Compound, Space group, Case, observed, Method, Remark, Result
ordered Hf0.5Zr0.5H2, No. 12, "(010)-oriented surface, 5.3 Å thick", -, DFT-PBEsol, -, density of states within about 0.2 eV of the Fermi level 0.313 states/eV per atom
VSn2SSe5, Cm, -, -, DFT (LDA), -, density of states within about 0.2 eV of the Fermi level 0.320 states/eV per atom
ordered Ge1.5Si1.5N4, No. 174, "substitutional O on the N site (O(N)) (next to 3 Ge), doped with 6.25% oxygen", -, DFT-r2SCAN, -, lattice constant a 7.886 Å; lattice constant c 2.995 Å; mean distance from the doped site to its 3 nearest neighbours 1.921 Å; change in volume per atom 1.735 %
ordered Ge0.7Sn0.1Si0.2, No. 44, -, -, r²SCAN+rVV10, doubtful: it includes the strain energy of another functional's geometry, energy of mixing from Ge7Si3 and Ge7Sn3 in the Cm structure 21.23 meV/atom
aluminium antimonide, -, -, "longitudinal speed of sound 4.91 km/s, transverse speed of sound 2.84 km/s, Debye temperature 292 K (referred to 0 K)", PBE+D4, -, longitudinal speed of sound in a polycrystal 4.709 km/s; transverse speed of sound in a polycrystal 2.628 km/s; elastic Debye temperature 283.1 K
ScNaCs2F6, No. 225, "(110)-oriented surface, 9.1 Å thick", -, rSCAN, -, ionization energy 8.21 eV
NbSi3C4, No. 160, "(11-20)-oriented surface, 7.8 Å thick", -, DFT-PBEsol, -, work function 4.39 eV
Mo3WSe6Te2, No. 6, -, -, SevenNet-l3i5+D3(BJ) (machine-learned potential), -, volume 21.1 Å³/atom
SrPb2Sn3O6, -, sheet, -, DFT-PBE, -, computed band gap 1.78 eV
VTiS4, No. 10, -, -, PBE+D3(BJ), doubtful, net magnetic moment 0.06 μB/atom
lithium niobate-type zinc metagermanate, -, -, -, MACE-MPA-0+D3(BJ) (machine-learned potential), -, volume 9.7 Å³/atom
SnTiZrSe6, No. 8, "2D sheet, number of layers: 2", -, r²SCAN+rVV10, doubtful, electron affinity 5.58 eV
α-sodium azide, -, "(100)-oriented surface, 14.8 Å thick", -, DFT-PBEsol, -, surface energy 0.15 J/m2
ordered Ga0.8Al0.2P, No. 8, "neutral native P interstitial (P(i)), 30-atom cell, chemical potentials of the pure elements", -, DFT-PBE, -, formation energy 3.20 eV
Al2AsBi, R3m, "(11-20) surface, 6.4 Å film", -, DFT-PBEsol, -, surface energy 0.59 J/m2
NbTiO4, No. 119, "(100)-oriented surface, 5.9 Å thick", -, DFT-r2SCAN, -, net magnetic moment 0.08 μB/atom
ordered Mg0.5Zn0.5O, No. 160, "(11-20)-oriented surface, 4.9 Å thick", -, PBE+D3(BJ), -, ionization energy 5.12 eV
rhombohedral graphite (carbon), -, "neutral O in an interstitial position (O(i)), simulation box of 32 atoms", "undoped C (diamond, Fd-3m): band gap 5.33 eV (298 K)", PBE0, doubtful, computed widest gap near the Fermi level 1.399 eV
Ba2SbVO6, No. 6, -, -, DFT-r2SCAN, -, density of states within about 0.4 eV of the Fermi level 0.121 states/eV per atom; spin polarisation near the Fermi level 64.64 %; largest spin moment on one atom 0.662 μB
ZrHfSi2O8, No. 119, -, -, PBEsol0, doubtful: it includes the strain energy of another functional's geometry, energy of mixing from HfSiO4 and ZrSiO4 in the I41/amd structure 0.503 meV/atom
Ga6PAs5, P3m1, "neutral As vacancy (site 1 of 5), 36-atom cell", -, DFT-PBEsol, -, mean outward shift of the defect site's first shell of neighbours -0.320 Å; largest shift of a host atom 0.468 Å
ScYLa2O6, No. 8, "(010)-oriented surface, 3.7 Å thick", -, DFT (LDA), -, ionization energy 4.83 eV
Pb3Si2C, No. 119, "(100)-oriented surface, 6.2 Å thick", -, RPBE, -, work function 3.87 eV
AlTh2, No. 140, "(101)-oriented surface, 13.5 Å thick", -, DFT-r2SCAN, -, density of states within about 0.2 eV of the Fermi level 1.081 states/eV per atom
CdZn3S2Se2, P3m1, "P substituting for Se (next to 1 Cd and 3 Zn), 25% P", -, DFT-PBE, doubtful, computed widest gap near the Fermi level 0.406 eV
NiPd2IrGe2, No. 115, "(001)-oriented surface, 12.7 Å thick", -, DFT-PBEsol, -, computed band gap 0.00 eV
LiNbO3-type FeScO3, No. 161, -, "ordered moment 3.71 μB (for Fe, 5 K, neutron powder diffraction)", DFT-PBEsol, -, largest spin moment on one atom 3.893 μB
chromium(III) tantalate, No. 31, "(100)-oriented surface, 9.1 Å thick", -, DFT-PBEsol, -, mean distance to the nearest neighbour 1.837 Å; distance between the film's outermost nuclei 9.701 Å; shortest distance between two atoms 1.730 Å
Mo3TaW4, No. 6, -, -, DFT-r2SCAN, -, volume 16.3 Å³/atom
CoTiSi, No. 189, "(10-10)-oriented surface, 5.2 Å thick", -, DFT-PBEsol, -, surface energy 3.16 J/m2
Sb2Se2Te, No. 160, "2D sheet, number of layers: 3", -, rev-vdW-DF2, doubtful: the gap is so narrow that the bands may be crossed or inverted, computed band gap 0.07 eV
Mo2NbS6, No. 8, -, -, DFT (LDA), doubtful: it includes the strain energy of another functional's geometry, formation energy -1.14 eV/atom